With LDA, we obtain for Bi2FeAlO6 [R3] (remark: not the ground state) a net magnetization of 0.50 μB/atom.

With PBEsol, we obtain for a 2D slab of RuBr3 a net magnetization of 0.25 μB/atom.

With PBE, we obtain for Fe2Sb [P4/nmm] a net magnetization of 1.60 μB/atom.

Calculations on ReFeAs [P-62m] with PBE yield a net magnetization of 0.10 μB/atom.

With PBEsol, we obtain for Ba2RuNbO6 [Fm-3m] a net magnetization of 0.09 μB/atom.

Calculations on BaSrRu2O6 [Imm2] with HSEsol yield a net magnetization of 0.40 μB/atom.

Calculations on CoCuAl [Imma] (at p = 12 GPa) with WC yield a net magnetization of 0.26 μB/atom.

Calculations on FeCoPdNi [Pmmm] ((100) in-plane biaxial strain of +3%, no out-of-plane cell relaxation) with PBEsol yield a net magnetization of 1.40 μB/atom. Measurements on unstrained FeCoPdNi (alloy, Fm-3m) find a saturation moment per atom of 1.453 μB (50 K, isothermal magnetization).

With PBE, we obtain for HfZrMo2O8 [P2/m] a net magnetization of 0.33 μB/atom.

Calculations on KEu2GaP2 [Ibam] with PBE+U yield a net magnetization of 2.33 μB/atom.

With PBEsol, we obtain for Co2Rh [I4/mcm] (keeping the Co2Cu lattice) a net magnetization of 1.20 μB/atom.

With PBE, we obtain for NbMoCo6 [P-6m2] (-0.75% uniaxial strain along [0001]) (remark: doubtful) a net magnetization of 0.27 μB/atom.